DFT results

HSE06 hybrid DFT run on Y₂Sc₃InN₆ (Pm, #6) finished: computed maximum gap around the Fermi energy = 1.461 eV, computed E_LUMO − E_HOMO = 1.461 eV
HISS run on α-quartz SiO₂ finished: computed maximum gap around the Fermi energy = 8.898 eV, computed E_LUMO − E_HOMO = 8.898 eV; vs experimental value: band gap 9.0 eV (quartz, approximate)
HSE06 hybrid DFT run on Y₂ZnO₄ (C2/m, #12), Cd-on-Zn substitution (Cd_Zn), sublattice concentration 1/4 finished: computed maximum gap around the Fermi energy = 4.258 eV, computed E_LUMO − E_HOMO = 4.258 eV
r2SCANh run on EuMg2H6 (P4/mmm), neutral Eu-on-Mg antisite, 36-atom cell finished: computed maximum gap around the Fermi energy = 0.879 eV, computed E_LUMO − E_HOMO = 0.879 eV, total magnetic moment per cell = 35 μB, largest atomic spin magnetic moment = 6.824 μB
HISS run on Cd5Zn3Se6Te2 (R3m) finished: computed maximum gap around the Fermi energy = 0.918 eV, computed E_LUMO − E_HOMO = 0.918 eV
DFT-LDA run on RbGeBr₂I (P2₁/m, #11) finished: computed maximum gap around the Fermi energy = 2.453 eV, computed E_LUMO − E_HOMO = 2.453 eV
DFT (PBEsol) run on AuSnSbTe₃ (P2₁/m, #11) finished: computed maximum gap around the Fermi energy = 0.339 eV, computed E_LUMO − E_HOMO = 0.339 eV
PBEsol0 run on Sr4HfO6 (R-3c), neutral Hf vacancy, 44-atom cell finished: computed maximum gap around the Fermi energy = 3.655 eV, computed E_LUMO − E_HOMO = 1.139 eV, total magnetic moment per cell = 4 μB, largest atomic spin magnetic moment = 0.620 μB
HSE06 hybrid DFT run on Na₂PbCdCl₆ (R3, #146) finished: computed maximum gap around the Fermi energy = 4.490 eV, computed E_LUMO − E_HOMO = 4.490 eV
CAM-B3LYP run on GeSb2Te4 (R3m), Ru substituting for Sb (site 2 of 2), 1 in 8 finished: computed maximum gap around the Fermi energy = 0.601 eV, computed E_LUMO − E_HOMO = 0.000 eV
optB88-vdW run on orthorhombic HgO finished: computed maximum gap around the Fermi energy = 1.226 eV, computed E_LUMO − E_HOMO = 1.226 eV; vs experimental value: band gap 1.9 eV (montroydite)
DFT (PBEsol) run on InMnGaF₆ (P312, #149) finished: computed maximum gap around the Fermi energy = 2.150 eV, computed E_LUMO − E_HOMO = 2.150 eV
PBEsol0 run on double perovskite Sr₂CaWO₆ (P2₁/c, #14) finished: computed maximum gap around the Fermi energy = 5.440 eV, computed E_LUMO − E_HOMO = 5.440 eV; vs experimental value: band gap 3.6 eV (powder, diffuse reflectance)
r2SCAN meta-GGA run on β-Y2Si2O7 (C2/m), Pd substituting for Y, 1 in 6 finished: computed maximum gap around the Fermi energy = 2.862 eV, computed E_LUMO − E_HOMO = 0.939 eV
HISS run on K₂CuSb (Cmcm, #63), Sn-on-Sb substitution (Sn_Sb), sublattice concentration 1/8 finished: computed maximum gap around the Fermi energy = 0.822 eV, computed E_LUMO − E_HOMO = 0.000 eV, total magnetic moment per cell = 1 μB, largest atomic spin magnetic moment = 0.182 μB
r2SCAN+D3(BJ) run on AgAlS₂ (Pna2₁, #33), Cl-on-S substitution (Cl_S) (site 2 of 2), sublattice concentration 1/16 finished: computed maximum gap around the Fermi energy = 2.507 eV, computed E_LUMO − E_HOMO = 0.000 eV; vs experimental value: undoped AgAlS2 (I-42d): band gap 3.13 eV (single crystal, room-temperature gap)
GW (G0W0 from r2SCAN) run on WCl₄ (C2/m, #12) (remark: doubtful) finished: computed maximum gap around the Fermi energy = 1.438 eV
B1WC run on Hg₂Zn₃S₄Se (I4̄m2, #119), neutral Zn on the Hg site (Zn_Hg), supercell of 30 atoms finished: computed maximum gap around the Fermi energy = 1.592 eV, computed E_LUMO − E_HOMO = 1.592 eV
HSE06 hybrid DFT run on LiCaCl₃ (R3c, #161) finished: computed maximum gap around the Fermi energy = 7.205 eV, computed E_LUMO − E_HOMO = 7.205 eV
HSE06 hybrid DFT run on Pb₇Se₂Te₅ (P1̄, #2), neutral Li in an interstitial position (Liᵢ), supercell of 28 atoms finished: computed maximum gap around the Fermi energy = 0.879 eV, computed E_LUMO − E_HOMO = 0.000 eV
HSE06 hybrid DFT run on CsRbHgTe (F4̄3m, #216), neutral Te on the Hg site (Te_Hg), supercell of 32 atoms finished: computed maximum gap around the Fermi energy = 1.738 eV, total magnetic moment per cell = 2 μB, largest atomic spin magnetic moment = 0.907 μB
HSE06 hybrid DFT run on ilmenite-type ZnSiO3 (R-3), Ga substituting for Zn, 1 in 8 finished: computed maximum gap around the Fermi energy = 3.907 eV, computed E_LUMO − E_HOMO = 0.894 eV, total magnetic moment per cell = 1 μB, largest atomic spin magnetic moment = 0.243 μB
HSE06 hybrid DFT run on Cd5HgS3Se3 (Cm) finished: computed maximum gap around the Fermi energy = 1.422 eV, computed E_LUMO − E_HOMO = 1.422 eV
HSE06 hybrid DFT run on AgAlO2 (P63/mmc), Fe substituting for Ag, 1 in 8 (remark: doubtful: the run may have ended in a false, metastable or unconverged electronic or spin state) finished: computed maximum gap around the Fermi energy = 0.871 eV, largest atomic spin magnetic moment = 3.326 μB; vs experimental value: undoped AgAlO2 (β, cristobalite type): band gap 2.83 eV